First-principles data

HISS+SOC run on anosovite-type Ta3N5, ε_biax = +0.75% in the (010) plane finished: theoretical smallest direct gap = 3.036 eV
DFT (PBEsol) run on Au5Sn (C2) finished: volume = 17.9 Å³ per atom [experiment: Au5Sn (R32): volume = 17.88 Å³/atom (diffraction)]